Computed values

When orthorhombic AuKS [Cmcm] (-2.4% strain along the [001] axis, no transverse cell relaxation) is calculated with r²SCAN, the calculated minimum direct energy gap is 2.642 eV. When monoclinic Pd2Pt2GeSi3 [Pm] (biaxially strained by -1.5% in the (001) plane) is calculated with SCAN, the D(E) averaged from about 0.2 eV below to about 0.2 eV above EF is 0.249 states/eV per atom. When TiNiGePb [Pmn21] is calculated with r²SCAN, the formation energy is -0.24 eV per atom. We ran GGA-PBEsol on cubic BeAu [Pm-3m] and found that its calculated energy band gap is 0.00 eV. In the lab, BeAu (P213) shows a band gap of 0 eV (a metal, no gap).